Calculated properties

- trigonal PtAg (P3m1): PBEsol density of states within about 0.2 eV of the Fermi level 0.712 states/eV per atom, mean Fermi velocity 4.886 10⁵ m/s
- SnMoS2Te2, 2D slab, same cell size and shape as MoReS2Te2: r²SCAN+rVV10 (remark: doubtful) work function 4.56 eV
- hexagonal In2CuNi3 (P-6m2): PBE volume 14.6 Å³/atom
- SnTiSSe3, 2D slab: PBE lattice constant a 3.619 Å, lattice constant b 6.608 Å, mean distance to the nearest neighbour 2.550 Å, height between the outermost atoms 3.139 Å
- Cd4Se3Te (P3m1), -1.5% uniaxial strain along [0001]: PBEsol (remark: doubtful: the gap is so narrow that the bands may be crossed or inverted) calculated band gap 0.12 eV
- monoclinic Lu2GeSiO7 (Pm): SevenNet-0 (machine-learned potential) bulk modulus 105 GPa
- hexagonal MoSSe (P-6m2), sheared by +6.75% between the [1-100] and [0001] axes: GFN1-xTB (tight binding) (remark: doubtful: it relaxed to a cell whose proportions differ from the given one's by over 8%) energy relative to the unstrained cell 1.227 meV/atom, shear stress 0.176 GPa
- rhombohedral Ni2BaP2O8 (R-3): TPSS hole mass (harmonic mean over directions) 5.241 m_e, largest spin moment on one atom 1.618 μB; vs lab value: ordered moment 2 μB (for Ni, 4.2 K, neutron diffraction)
- Ti2CN (Cmmm), +4.5% shear strain between [100] and [010]: MACE-MPA-0 (machine-learned potential) energy relative to the unstrained cell 13.41 meV/atom, shear stress 9.758 GPa
- rhombohedral ZnMgO2 (R-3m), uniaxially strained by -0.8% along [1-100]: PBEsol (remark: without LO-TO splitting) highest zone-center phonon frequency 537 cm-1
- trigonal AlGa5N4As2 (P3m1), sheared by +1.5% between the [0001] and [1-100] axes: PBEsol energy relative to the unstrained cell 0.410 meV/atom, shear stress 0.628 GPa
- trigonal TiSiC2 (P3m1), same cell size and shape as HfSiC2: PBE mean distance to the nearest neighbour 2.022 Å, mean distance from the Ti site to its 4 nearest neighbours 2.092 Å
- orthorhombic Ni2Pt3CoFe2 (Pmm2), (001) plane strained biaxially by +1%: PBEsol volume 12.7 Å³/atom
- SiC (P-6m2), started as P-6m2: PBE calculated band gap 1.64 eV; vs lab value: SiC (4H, P63mc): band gap 3.27 eV
- trigonal ReMoW2S8 (P3m1), sheared by +1.5% between the [1-100] and [0001] axes: LDA density of states within about 0.4 eV of the Fermi level 0.293 states/eV per atom
- SnGeBi4Te8, sheet, +2% uniaxial strain along a shortest lattice vector: WC calculated band gap 0.56 eV
- B2 GaCo (Pm-3m), (001) in-plane biaxial strain of -4.5%, no out-of-plane cell relaxation: PET-MAD-S 1.6 (machine-learned potential) lowest optical phonon at the zone centre (negative if imaginary) 295.8 cm⁻¹
- cubic MnTiLa2O6 (Fm-3m): PBE net magnetic moment 0.11 μB/atom
- monoclinic HfSi2N4 (Pm): GFN1-xTB (tight binding) volume 12.6 Å³/atom
- trigonal ZnHgTe2 (P3m1), (0001) plane strained biaxially by +0.75%: PET-OMAD-S (machine-learned potential) energy relative to the unstrained cell 0.852 meV/atom, mean in-plane stress, positive in tension 0.581 GPa
- tetragonal Sn2Cr2O7 (I41/amd): PBE+U largest spin moment on one atom 3.100 μB
- HfPtS2Te2, sheet: optB86b-vdW density of states within about 0.2 eV of the Fermi level 0.299 states/eV per atom
- trigonal RuCr2PdP4 (P-3m1), (0001) plane strained biaxially by -1.2%: PBE calculated band gap 0.00 eV
- rhombohedral Pb2SSe (R-3m), under an applied pressure of 2 GPa: LDA lowest optical phonon at the zone centre (negative if imaginary) 62.39 cm⁻¹
- 2H-InCuO2, (0001) plane strained biaxially by +3.6%: PET-OMAD-S+D3(BJ) (machine-learned potential) (remark: without LO-TO splitting) highest zone-center phonon frequency 714 cm-1; vs lab value: unstrained InCuO2 (3-layer polytype, R-3m): highest zone-centre phonon 678 cm⁻¹ (powder, Raman)
- trigonal RhPbPAs (P3m1): PBEsol density of states within about 0.2 eV of the Fermi level 0.467 states/eV per atom, mean Fermi velocity 6.291 10⁵ m/s
- TiPbCSn (P3m1): PBEsol density of states within about 0.2 eV of the Fermi level 0.780 states/eV per atom, largest spin moment on one atom 0.970 μB
- cubic BiI (Pm-3m): r²SCAN+D3(BJ) (remark: doubtful) density of states within about 0.2 eV of the Fermi level 0.790 states/eV per atom
- monoclinic NbCoO2F2 (C2/c): PBE+U formation energy -2.48 eV/atom
- orthorhombic perovskite PbBaO3, uniaxially strained by -0.5% along [100]: r²SCAN lattice constant a 6.022 Å, lattice constant b 8.554 Å, lattice constant c 6.138 Å, density 8.246 g/cm³, mean distance to the nearest neighbour 2.277 Å, shortest distance from Pb to its first shell of neighbours 2.174 Å; vs lab value: PbBaO3 (orthorhombic distorted perovskite, Imma): a = 6.02, b = 6.063, c = 8.501 Å (ceramic, 300 K, Ibmm setting, X-ray powder diffraction, on the paper's own axes); unstrained PbBaO3 (perovskite type): density 8.352 g/cm³ (X-ray cell volume)
- PbSn4S5 (I4/mmm), +1% uniaxial strain along [110]: PBEsol calculated band gap 0.00 eV
- monoclinic NbTaRb2O6 (Pm): PBEsol density 6.776 g/cm³, mean distance to the nearest neighbour 2.102 Å, lattice constant a 4.064 Å, lattice constant b 4.006 Å, lattice constant c 8.142 Å, β of the conventional cell 90.13 °